Compound & Symmetry & System & experimental value & Functional & Calculated bandgap energy [eV] \\
\hline
germanium selenide & - & 2D form, biaxial strain ε$_{∥}$ = +1.5% & - & HSE & 1.67 \\
orthorhombic magnesium silicon arsenide & Pna2$_{1}$, No. 33 & - & MgSiAs2 (I-42d): optical gap 1.83 eV (at an unstated temperature) & HSE06@PBE & 2.04 \\